Computed values

compound & space group & case & method & remark & result & measured \\
\hline
ZnSiN2 & R3m & -1.5% biaxial strain in the (0001) plane & SevenNet-l3i5+D3(BJ) (machine-learned potential) & - & volume 10.2 Å³ per atom & - \\
PtTa$_2$W & P4/mmm, #123 & - & DFT (PBEsol) & without LO-TO splitting & top optical phonon 190 cm⁻¹ & - \\
hcp zinc metal & - & - & DFT (PBEsol) & - & volume 14.4 Å³ per atom & volume = 15.21 Å³/atom (diffraction) \\
2H-zinc(II) sulfide & - & - & GW (G₀W₀@PBEsol) & - & calculated band gap 3.42 eV & band gap = 3.91 eV (2H, 2 K, gap at Gamma) \\